Compound	Symmetry	Case	Functional	Average volume per atom [Å3/atom]	lab value
Ti4Ag	#166	-	PBEsol	16.7	-
C18H8B2N4O4	P-1	-	CHGNet 0.3.0+D3(BJ) (machine-learned potential)	10.5	volume = 11.64 Å³/atom (173 K, diffraction)
GaPt2Hg2	#127	-	PET-OMat-S (machine-learned potential)	19.1	-
C4Cl3CoO4Si	R3	-1.5% uniaxial strain along [11-20]	rVV10	18.7	-
Co3Mn2Si	#65	ε_biax = +1.5% in the (001) plane	PBEsol	11.1	-
WTa2Al8	C2/m	-	PET-MAD-S 1.6 (machine-learned potential)	15.4	-
ferrocene (C10H10Fe)	#14	at 4 GPa	HSE06+D3	7.5	-
BiLa2As	#123	-	HSE06	32.9	-
1T-HfTe2	-	-	rev-vdW-DF2	29.8	-
HgPbCdMgSe4	#82	at 4.5 GPa	r2SCAN	28.4	-
AlPrH6	#166	-	PET-OMat-S (machine-learned potential)	9.5	-
In3Au2Sb2	#42	at 6 GPa	PBEsol	21.1	-
TiZr3Se2Te6	#10	-	rev-vdW-DF2	28.0	-
Pt4NdBa	#216	-	MACE-MPA-0 (machine-learned potential)	20.8	-
ZnCa4O5	#79	-	rigid-ion Morse (force field)	12.8	-
ordered Hf0.5Ti2.5C2	#156	-	r2SCAN	12.8	-
CO2	#62	at 2 GPa	r2SCAN+D3(BJ)	12.1	CO2 (Pa-3) at ambient pressure: volume = 14.82 Å³/atom (150 K, diffraction)
Ga2Ni3Se2	#166	-	PET-OMat-S (machine-learned potential)	15.7	-
TaHf2Cu6As6	#162	ε_biax = -3% in the (11-20) plane	optPBE-vdW	16.9	-
ScBiCu2Se4	#121	-	MACE-MPA-0 (machine-learned potential)	26.6	-
VTaTi2N2	#99	ε_biax = -0.5% in the (100) plane	PBEsol	11.6	-
In2NaAgTe4	#42	-	BEEF-vdW	38.0	-
Ti3PbO7	#11	ε_[100] = -1%, uniaxial	r2SCAN	12.2	-
AgRbSiF6	#149	-	HSE06	17.8	-
NiLiRb2F6	#225	NSP calculation	LDA	12.4	-
Pd2PtCoSi4	#6	-	PBEsol	13.8	-
Sn4Ge4SeSTe6	P-1	-	r2SCAN	28.2	-
ordered Rh5Si0.5Ge2.5	#6	-	PET-OMAD-S (machine-learned potential)	13.7	-
AlZn3ScO6	#160	-	r2SCAN	11.2	-
ScAuCd	P4/mmm	-	TM	19.2	-
C8H10	#61	ε_biax = -4.5% in the (100) plane	LDA	8.0	unstrained C8H10 (Pbca): volume = 9.77 Å³/atom (150 K, diffraction)
Ru5Mo	#65	at 1.5 GPa	PET-MAD-S 1.6 (machine-learned potential)	13.8	-